Crystal  Space group  Theory  Result
ordered Ba0.5Ca0.5N2O6  I-4, tetragonal  DFT (r2SCAN)  electronic permittivity by r2SCAN 2.53
orthorhombic CsCaI3  Pnma  PBEsol ΔSCF, scaled to measurement  estimated energy of Ce³⁺'s lowest 4f-5d absorption 3.39 eV
SrWS4  I-42m, tetragonal  r2SCAN+rVV10  net magnetic moment 0.00 μB per atom
SnSe doped to 10^19.6 cm⁻³ with sodium and grown at 700 °C in 10^0 bar of hydrogen with the anion chemical potential a fraction 1 of the way from the anion-poor to the anion-rich limit  -  VASP (PBEsol)  log10 of the holes per cm³ 20.50; acceptor level 0.00147 eV; log10 of the compensating charge per cm³ 15.82; supersaturation -0.412 eV
K2Na8O5  I4/m  DFT (r2SCAN)  net magnetic moment 0.00 μB per atom
(001)-oriented Cs2PdPt2S4 surface  Fddd, orthorhombic  r2SCAN+rVV10  surface energy 0.17 J/m²
TbSc2Ni3Sb3  I-4m2, tetragonal  DFT (PBEsol)  formation energy -0.94 eV per atom
bismuth telluride chloride  P63mc, hexagonal  rev-vdW-DF2  net magnetic moment 0.00 μB per atom
BaNbF6  P-1, triclinic  r2SCAN, with faces that a learned potential relaxed and DFT didn't  formation energy of a 5 nm particle, from slabs that a learned potential relaxed and DFT didn't -3.627 eV per atom
LiMgAlO3  C2/m, monoclinic  DFT (r2SCAN)  formation energy -2.96 eV per atom
titanium oxysulfate  C2/c, monoclinic  r2SCAN+rVV10  computed band gap 3.14 eV
TaC/2.5 nm HfO2/0.5 nm SiO2 gate stack with 3 N in the O layer and 2 Hf in the contact atomic layer  -  drift-diffusion with the PBEsol/HSE06 barrier  threshold voltage -0.0703 V